DFT results

r2SCAN run on Bi1 Ga4 Sb3 in Pmn21 finished: volume = 30 Å³ per atom
r2SCAN run on Hf3ReRh2 in P4/mmm finished: volume = 17 Å³ per atom
r2SCAN run on Bi2 Pt1 Sr4 in I-42d finished: volume = 35 Å³ per atom
r2SCAN run on B4 Ta1 Zr1 in R-3m finished: volume = 10 Å³ per atom
r2SCAN run on Si10 Ta2 W3 in Cccm finished: volume = 14 Å³ per atom
r2SCAN run on Ca1 Ni2 Sm2 in R-3m finished: volume = 28 Å³ per atom
r2SCAN+rVV10 run on PbZr4S7 in R-3m finished: volume = 23 Å³ per atom
r2SCAN run on orthorhombic lanthanum scandate in Pnma finished: volume = 13 Å³ per atom; vs measured: volume = 13.31 Å³/atom (diffraction)
r2SCAN+rVV10 run on Cs3 F12 In5 in P-4m2, spin-restricted finished: volume = 20 Å³ per atom
r2SCAN run on SmHfZr4GeNbO16 in P1 finished: volume = 11 Å³ per atom
r2SCAN run on G-phase MnAl12 finished: volume = 16 Å³ per atom
HSE06 run on La1 Li3 O12 Ta2 Ti2 in Pn-3 finished: volume = 11 Å³ per atom
r2SCAN run on TaC in I41md finished: volume = 11 Å³ per atom; vs measured: TaC (Fm-3m): volume = 11.04 Å³/atom (diffraction)
r2SCAN+rVV10 run on Al3 C5 Zr3 in P63/mmc finished: volume = 12 Å³ per atom
r2SCAN run on Os3 Ru1 in P63/mmc finished: volume = 14 Å³ per atom
r2SCAN run on Ba3MoN4 in P-421c finished: volume = 20 Å³ per atom
r2SCAN run on Co4InGe3 in R3 finished: volume = 13 Å³ per atom
r2SCAN+rVV10 run on lithium indium selenide in I41/amd finished: volume = 22 Å³ per atom
HSE06 run on BiScO4 in P2/c finished: volume = 12 Å³ per atom
r2SCAN+rVV10 run on Br3 Ge1 I3 Na2 Sn1 in R3 finished: volume = 35 Å³ per atom
r2SCAN run on orthorhombic lead hafnate in Pbam finished: volume = 14 Å³ per atom; vs measured: volume = 14.10 Å³/atom (100 K, diffraction)
r2SCAN run on Al6WO12 in R-3 finished: volume = 9 Å³ per atom
r2SCAN+U run on Ba2 Mn1 O6 Ta1 in I4/mmm finished: volume = 13 Å³ per atom
r2SCAN run on B2 Nb1 Ta2 in Cmmm finished: volume = 13 Å³ per atom